1. C2NbTa2W in P3m1, #156, (11-20) surface, 9.3 Å thick: r2SCAN+SOC (remark: doubtful: it includes the strain energy of another functional's geometry) surface energy 3.58 J/m²
2. Ba3In2Sn3 in P21/m, #11, Bi dopant on a Sn site (Bi(Sn)) (9-fold site), sublattice concentration 1/12: GAM (remark: doubtful: it includes the strain energy of another functional's geometry) substitution energy -0.31 eV
3. Al5CoCr in P4/mmm, #123, neutral missing Co atom (V(Co)), supercell of 28 atoms: r2SCAN meta-GGA density of states within about 0.4 eV of the Fermi level 0.352 states/eV per atom, spin polarisation near the Fermi level 0.79 %, net spin moment of the cell 13.23 μB, largest spin moment on one atom 3.238 μB
4. In2Pd2Sc in P-3m1, #164, (0001) surface, 10.9 Å thick: BEEF-vdW theoretical band gap 0.00 eV
5. GeNb3Si2Ti3, (10-10)-oriented film, thickness t ≈ 12 Å (ordered-cell indices), Pb substitution at the outermost Si sites: HSE06 hybrid DFT density of states within about 0.2 eV of the Fermi level 0.409 states/eV per atom
6. CrB-type YSi in Cmcm, (001) surface, 22.8 Å film: DFT-LDA density of states within about 0.2 eV of the Fermi level 0.600 states/eV per atom
7. In6GaAs7 in I-4m2, neutral Li interstitial, 28-atom cell: r2SCAN meta-GGA largest shift of a host atom 0.091 Å
8. Co3Rh in R-3m, #166: r2SCAN meta-GGA density of states within about 0.4 eV of the Fermi level 0.886 states/eV per atom, spin polarisation near the Fermi level -62.49 %, largest spin moment on one atom 2.118 μB
9. Ba3ZrTi2O9 in P-3m1, neutral Ti vacancy, 30-atom cell: revM06 net spin moment of the cell 4 μB, largest spin moment on one atom 0.702 μB
10. orthorhombic perovskite barium plumbate, N dopant on an O site (N(O)) (5-fold site), sublattice concentration 1/18: DFT (PBEsol) theoretical gap between filled and empty levels 0.071 eV
11. CdGeO4Sn in Pmc21, #26, Bi dopant on a Ge site (Bi(Ge)), sublattice concentration 1/4: GAM (remark: doubtful: it includes the strain energy of another functional's geometry) substitution energy 0.24 eV
12. Ge2PSc6Te3 in C2/m, #12, (010) surface, 17.7 Å thick: HISS theoretical band gap 0.00 eV
13. GaO8Pt3 in R-3m, #166, Hg dopant on a Ga site (Hg(Ga)), sublattice concentration 1/4: r2SCAN+D3(BJ) density of states within about 0.4 eV of the Fermi level 0.558 states/eV per atom
14. B3V in C2/m, #12, Al dopant on a B site (Al(B)) (4-fold site), sublattice concentration 1/18: DFT (PBEsol) density of states within about 0.4 eV of the Fermi level 0.218 states/eV per atom
15. TaV2N in C2/m, (001) surface, 8.4 Å film: AM05 density of states within about 0.2 eV of the Fermi level 0.801 states/eV per atom, spin polarisation near the Fermi level -8.41 %, largest spin moment on one atom 1.583 μB
16. Ca2SrTe3 in Immm, #71, (010) surface, 6.4 Å thick: optB88-vdW (remark: doubtful: it includes the strain energy of another functional's geometry) surface energy 0.42 J/m²
17. CaGePt in P213, #198: BEEF-vdW volume 23.4 Å³ per atom [measured: CaGePt (Pnma): volume 19.59 Å³/atom (diffraction)]
18. Cu2BiO4 in C2/c, Si substituting for Bi, 1 in 4: r2SCAN meta-GGA density of states within about 0.4 eV of the Fermi level 0.230 states/eV per atom, spin polarisation near the Fermi level -39.48 %, net spin moment of the cell 3 μB, largest spin moment on one atom 0.593 μB
19. ScGa3Al3N7 in R3m, Zn substituting for Ga (site 2 of 3), 8.33% Zn: r2SCAN+D3(BJ)-ATM theoretical widest gap near the Fermi level 1.679 eV, theoretical gap between filled and empty levels 0.000 eV
20. MnS4TiV in Cm, #8, (010) surface, 6.5 Å thick: PBEsol+DMFT largest lasting moment of a d shell in the paramagnet 3.491 μB, largest instantaneous moment of a d shell 3.675 μB
21. AlKSe2 in C2/c, #15: MVS median energy of the optical transitions 7.528 eV
22. Br2I4PtRb2 in I4/mmm, #139, Cl dopant on a Br site (Cl(Br)), sublattice concentration 1/8: r2SCAN meta-GGA lattice constant a 7.933 Å, lattice constant c 10.91 Å, mean distance from the doped site to its nearest neighbour 2.362 Å, change in volume per atom -0.400 %
23. CaSe2Y in P4/mmm, #123: r2SCAN+SOC density of states within about 0.4 eV of the Fermi level 0.297 states/eV per atom
24. fluorite neptunium(IV) oxide, (110) surface, 9.4 Å thick: HSEsol electron affinity 1.92 eV